Computed values

Compound & Symmetry & Case & Functional & Remark & Result & experimental value \\
\hline
In3Ga2AlSb6 & P3m1 & P3m1 order with 25% unlike pairs & DFT (r2SCAN) & doubtful: it includes the strain energy of another functional's geometry & E − E(P3m1 order, 0% unlike pairs) 1.145 meV per atom & - \\
zinc-blende TiC & F-43m & - & DFT (PBE) & - & average volume per atom 13.3 Å3/atom & TiC (Fm-3m): volume = 10.13 Å³/atom (diffraction) \\
ordered W$_{0.5}$Mo$_{0.5}$S$_{2}$ & P-6m2 & -1% strain applied along the [11-20] axis & PET-OMAD-S+D3(BJ) (machine-learned potential) & - & average volume per atom 16.3 Å3/atom & - \\
Ga$_{2}$AlP$_{3}$ & I-4m2 & at the lattice parameters of Ga$_{2}$AlAs$_{3}$ & DFT (r2SCAN) & - & ⟨d$_{NN}$⟩ 2.454 angstrom; average P-site bond length (4 nearest neighbors) 2.456 angstrom & - \\
Sb4S3Se3 & P21/m & -1% biaxial strain in the (001) plane & PBE+D3(BJ) & - & calculated bandgap energy 0.78 eV & Sb4S3Se3 (alloy, Pnma): band gap = 1.33 eV (nanostructure, optical absorption) \\
TaWMo$_{2}$As$_{4}$ & Pmm2 & - & PET-OMAD-S (machine-learned potential) & - & formation energy from the elements -0.26 eV atom⁻¹ & - \\
ordered In$_{0.5}$Ga$_{0.5}$AlO$_{3}$ & R3, rhombohedral & (10$\bar{1}$0) biaxial strain, ε = -2% & DFT (PBE) & doubtful & hole effective mass (harmonic mean over directions) 1.797 m_e & - \\
CoNiGe$_{2}$ & Pmm2 & - & DFT (PBEsol) & - & calculated bandgap energy 0.00 eV & - \\
cubic Li$_{3}$Bi & Fm-3m & - & GW (G₀W₀@PBE) & - & calculated minimum direct band gap 1.579 eV & - \\
ordered PbS$_{0.5}$Se$_{0.5}$ & P4/mmm & -2% strain applied along the [001] axis & LAK & - & average volume per atom 29.3 Å3/atom & - \\
WTiSe$_{3}$Te & P3m1 & - & PBE+D3(BJ) & - & formation energy from the elements -0.64 eV atom⁻¹ & - \\
NiY$_{2}$O$_{4}$ & I4/mmm & - & MACE-MPA-0 (machine-learned potential) & - & softest optical mode frequency at q = 0 (negative if unstable) -65.12 cm-1 & - \\